DFT results

compound  space group  case  functional  remark  result  experiment
Ti₂InB₆  R3̄m  -  PET-OMat-S (machine-learned potential)  -  Hill-averaged shear modulus G_H 151.9 GPa; Young's modulus E in the Hill approximation 364.3 GPa; elastic constant C11 476.9 GPa; elastic constant C12 59.33 GPa; elastic constant C13 115.2 GPa; elastic constant C33 303.5 GPa  -
anatase hafnium oxide  -  +1% uniaxial strain along [001]  PBEsol  -  V/N 13.8 Å³ per atom  unstrained HfO2 (P21/c): volume 11.53 Å³/atom (diffraction)
CaAg₂SiS₄  I4̄2m  -  r2SCAN  -  formation energy -0.95 eV/atom  -
SrLaAgSe₃  C2/m  -  PBEsol  doubtful  average high-frequency dielectric constant 8.076; directionally averaged long-wavelength refractive index 2.842  -
Sc3In3Al2N8  P2/m  -  r2SCAN+D3(BJ)  -  average high-frequency dielectric constant 7.492; directionally averaged long-wavelength refractive index 2.737  -
Cu₃Ir₄Ga₂  P3̄m1  -  HSE06  -  formation energy -0.15 eV/atom  -
SrCuBi  P6̄m2  -  r2SCAN  -  lowest ω_opt(Γ) (< 0 if imaginary) 66.72 1/cm  -
Mo₂Ru₃Ni  P6̄m2  -  HSE06  -  V/N 13.9 Å³ per atom  -